First-principles data

crystal  symmetry  case  theory  remark  result  experiment
Ni2AlSi2  P-3m1, trigonal  -  PBEsol  -  average volume per atom 12.5 A^3/atom  -
CrFeCoRu  I-4m2  1 + 1 superlattice  OFR2  doubtful  calculated band gap 0.00 eV  -
TaWAs2  P21/c  2 + 2 superlattice  MS-PBEl  -  formation enthalpy -0.24 eV/atom  -
PdPt2NiSiGe  P3m1, trigonal  2 + 2 superlattice  r2SCAN  -  average volume per atom 14.7 A^3/atom  -
CaCdSi2O6  P4/mmm, tetragonal  1 + 1 superlattice  HLE17  -  calculated band gap 3.55 eV  -
LuScH2Br4  P-3m1, trigonal  2 + 2 superlattice  HSE06+D3(BJ)  -  calculated band gap 3.69 eV  -
tetragonal germanium monophosphide  I4mm, tetragonal  -  SOGGA  -  average volume per atom 17.1 A^3/atom  GeP (C2/m): volume = 20.75 Å³/atom (90 K, diffraction)
ordered NdIn0.5Al0.5  P4/mmm, tetragonal  -  PBEsol+U  -  density of states within about 0.4 eV of the Fermi energy 0.892 states/eV per atom; DOS spin polarization near E_F 23.05 %; maximum local spin moment 3.859 Bohr magnetons  -
BaCaZn2Bi2H2  Pm, monoclinic  1 + 1 superlattice  r2SCAN  -  hole eff. mass (directional harmonic avg.) 0.107 m_e  -
CrSCl (chromium thiochloride)  -  2D form, two layers, parallel, Cl over Cl  HISS  doubtful  CBM depth below vacuum 5.68 eV  -
ZrNi2Si2  I4/mmm, tetragonal  -  r2SCAN  -  average volume per atom 13.6 A^3/atom  volume = 13.61 Å³/atom (diffraction)
cubic perovskite BaNbO3  Pm-3m, cubic  -  SCAN+rVV10  -  density of states within about 0.4 eV of the Fermi energy 0.249 states/eV per atom  -
IrCo3  Imm2, orthorhombic  -  PBEsol+DMFT  -  largest local d moment surviving at long times in the paramagnet 0.699 Bohr magnetons; largest equal-time local magnetic moment of any d shell 1.621 Bohr magnetons; mass enhancement factor 2.018  -
Fe2CoPt  I4/mmm, tetragonal  -  PBEsol  -  net magnetic moment μ 1.78 μ_B/atom  -
LaPdGaN  P4/nmm, tetragonal  -  PET-OMat-S (machine-learned potential)  -  average volume per atom 17.9 A^3/atom  -
U2CuAuSn2  P-6m2, hexagonal  1 + 1 superlattice  rVV10  -  density of states within about 0.4 eV of the Fermi energy 1.316 states/eV per atom; DOS spin polarization near E_F 37.58 %; maximum local spin moment 1.976 Bohr magnetons  -
ordered Hf0.5Ti0.5V3  P4mm, tetragonal  1 + 1 superlattice  PET-MAD-S 1.6 (machine-learned potential)  -  formation enthalpy 0.06 eV/atom  -
PbO (lead monoxide)  Pmn2_1, orthorhombic  -  GLLB-SC  doubtful  electron band mass 0.34 m_e  -
Rb2SrCaAs2  P-4m2, tetragonal  -  BEEF-vdW  -  B_0 19 GPa  -
WNiRh  C2/m, monoclinic  2 + 2 superlattice  r2SCAN  -  formation enthalpy -0.10 eV/atom  -
La2PdPtGa2N2  P-4m2, tetragonal  1 + 1 superlattice  PBEsol  -  average volume per atom 17.2 A^3/atom  -
MnCoFe2Al8  P4/mmm, tetragonal  1 + 1 superlattice  r2SCAN  -  density of states within about 0.4 eV of the Fermi energy 0.291 states/eV per atom; DOS spin polarization near E_F -25.45 %; maximum local spin moment 2.833 Bohr magnetons  -
DyCuOSe  P4/nmm, tetragonal  -  r2SCAN  -  average volume per atom 16.5 A^3/atom  -
Sr2MgH6  P-3m1, trigonal  -  PBEsol  -  average volume per atom 11.7 A^3/atom  -